{"compound": "Cs2PbO3", "space_group": "Cmcm", "system": "neutral Cs interstitial, 36-atom cell", "method": "GGA-PBEsol", "maximum host-atom displacement [Å]": 1.138}
{"compound": "scandia", "space_group": "No. 12", "system": "(100) surface plane, 5.6 Å film", "method": "HSE", "EA [eV]": 1.79}
{"compound": "ordered Hf0.5Zr0.5Se2", "space_group": "No. 164", "system": "neutral vacant Se site (next to 3 Hf), 24-atom cell", "method": "PBE+D3(BJ)", "average nearest-neighbor outward relaxation at the defect site [Å]": 0.053, "maximum host-atom displacement [Å]": 0.054}
{"compound": "Na6Cl5Br", "space_group": "P2/m", "system": "Cd substituting for Na (site 1 of 4), 1 in 12", "method": "GGA-PBE", "total spin magnetic moment of the cell [Bohr magnetons]": 0.924, "maximum local spin moment [Bohr magnetons]": 0.323}
{"compound": "intermetallic PtFe", "space_group": "No. 166", "system": "(10-10) surface plane, 3.9 Å film", "method": "GGA-PBE", "net magnetization [μ_B/atom]": 1.77}
{"compound": "Sb2Te3", "space_group": "R-3m", "method": "r2SCAN+rVV10", "calculated band gap E_g [eV]": 0.00, "measured": "band gap 0.3 eV (300 K)"}
{"compound": "bcc iron", "space_group": "No. 229", "method": "MEAM (force field)", "volume [Å^3/atom]": 11.7, "measured": "volume 11.77 Å³/atom (300 K, diffraction)"}
{"compound": "ordered Hf0.5Ti0.5Si2", "space_group": "No. 38", "system": "(010) surface plane, 3.6 Å film", "method": "BLYP", "calculated band gap E_g [eV]": 0.00}